Calculated properties

When the (010) surface of GaAl2P3 (Imm2) (5.8 Å thick layer) is calculated with GGA-PBE, the surface energy is 0.97 J/m2. We ran GGA-PBEsol on a neutral nitrogen monovacancy (site 1 of 8) in Sn2GeSi3N8 (Pm) (28-site supercell) (remark: doubtful: the moment doesn't fit the electron count, so bands are partly filled on this k-mesh) and found that its calculated widest gap near the Fermi level is 0.788 eV and its calculated gap between filled and empty levels is 0.000 eV. When CaCu2O2 (I4_1/amd) is calculated with TPSS, the mean electron mass is 0.24 m_e. We ran GGA-PBE on the (11-20) surface of TiCuSb (P6_3/mmc) (9.0 Å thick layer) and found that its calculated band gap is 0.00 eV. When PtPdSe4 (P2_1/c) is calculated with GGA-PBEsol, the volume is 21.9 Å³/atom. We ran GGA-PBE on the (11-20) surface of ScAlN2 (P3m1) (8.3 Å thick layer) and found that its electron affinity is 1.78 eV. We ran r²SCAN on LaPtIn (P-62m) and found that its density of states within about 0.2 eV of the Fermi level is 0.741 states/eV per atom. We ran GGA-PBEsol on the (11-20) surface of NaSnN (P6_3mc) (5.0 Å thick layer) and found that its calculated band gap is 0.44 eV. When the (11-20) surface of Ca2NI (R-3m) (3.8 Å film) is calculated with HSE06@PBE, the electron affinity is 1.77 eV. When Hf2ZrAl (Pmm2) is calculated with SevenNet-0 (machine-learned potential), the volume is 21.0 Å³/atom. When Li2TaNbO6 (R3) is calculated with PET-OMat-S (machine-learned potential), the elastic Debye temperature is 507.7 K. We ran AM05 on TeS3 (Im-3m) and found that its density of states within about 0.4 eV of the Fermi level is 0.623 states/eV per atom. When Ga2Se2S (P1) is calculated with PBE+D4, the mean electron mass is 0.16 m_e. We ran GGA-PBEsol on the (11-20) surface of TiTaCN (R3m) (4.6 Å thick layer) (remark: doubtful) and found that its density of states within about 0.2 eV of the Fermi level is 0.472 states/eV per atom. We ran GGA-PBEsol on FeCoB2 (Pmn2_1) and found that its lattice constant a is 2.983 Å, its lattice constant b is 5.218 Å and its lattice constant c is 3.920 Å. When a neutral P vacancy in Al2PSb (R3m) (28-atom cell, from the pure elements) is calculated with SevenNet-0+D3(BJ) (machine-learned potential), the defect formation energy is 2.55 eV. We ran r²SCAN on the (110) surface of rock-salt lead selenide (13.1 Å thick layer) and found that its ionization energy is 4.82 eV. When CrB-type nickel monoboride is calculated with WC, the density of states within about 0.4 eV of the Fermi level is 0.332 states/eV per atom. We ran LDA on a two-dimensional (2D) nanosheet of MoSeTe (P6_3mc) (1-layer) (remark: doubtful) and found that its ionization energy is 5.66 eV. When phosphorus at the silicon position (site 4 of 5) in Sn3Si5 (P3m1) (substitution level 1/20) is calculated with LDA (remark: doubtful), the density of states within about 0.4 eV of the Fermi level is 0.224 states/eV per atom. We ran GGA-PBEsol on a film, in (11-20) orientation, of bismuth antimonide (BiSb) (slab thickness of about 9 Å) and found that its ionization energy is 4.27 eV. We ran RPBE on the (110) surface of B19 TiAu (Pmma) (6.1 Å thick layer) and found that its density of states within about 0.2 eV of the Fermi level is 1.036 states/eV per atom, its spin polarisation near the Fermi level is 20.67 % and its largest spin moment on one atom is 0.862 μB. When the (001) surface of GeSiO4 (P21/c) (9.4 Å film) is calculated with HSE06@PBE, the electron affinity is 4.05 eV. When HfSiO4 (I41/amd) is calculated with r²SCAN, the volume is 10.7 Å³/atom. When it is measured, the volume is 10.73 Å³/atom (diffraction). We ran LDA on HfW2CrN2 (P4mm) and found that its lattice constant a is 3.027 Å, its lattice constant c is 7.499 Å, its density is 15.13 g/cm³, its mean distance to the nearest neighbour is 2.093 Å and its shortest distance between two atoms is 1.920 Å. When Zr substituting for Ta in TaNbW2 (P2/m) (12.5% Zr) is calculated with GGA-PBEsol, the lattice constant a is 2.790 Å, the lattice constant b is 4.539 Å, the lattice constant c is 5.304 Å, the mean distance from the doped site to its 8 nearest neighbours is 2.808 Å and the change in volume per atom is 0.532 %. When a sheet of AlB3N4 is calculated with HSE06@PBE, the calculated band gap is 5.13 eV. When the (010) surface of In2GaAl2As5 (Cm) (4.1 Å thick layer) is calculated with GGA-PBEsol, the mean distance to the nearest neighbour is 2.446 Å, the distance between the film's outermost nuclei is 2.853 Å and the shortest distance between two atoms is 2.400 Å. When the (100) surface of rutile vanadium dioxide (9.1 Å thick layer) is calculated with GGA-PBEsol (remark: doubtful: differences from other cells or methods may come from unequal k-meshes, smearings or other settings), the largest spin moment on one atom is 0.973 μB. When a (001) film of CrB (about 7 Å thick, with V for the outermost Cr) is calculated with LDA, the work function is 4.57 eV. When the (100) surface of orthorhombic magnesium germanium nitride (11.0 Å thick layer) is calculated with GGA-PBEsol, the electron affinity is 3.50 eV. When the (010) surface of YScO3 (P21/m) (7.5 Å film) is calculated with r²SCAN, the ionization energy is 5.03 eV.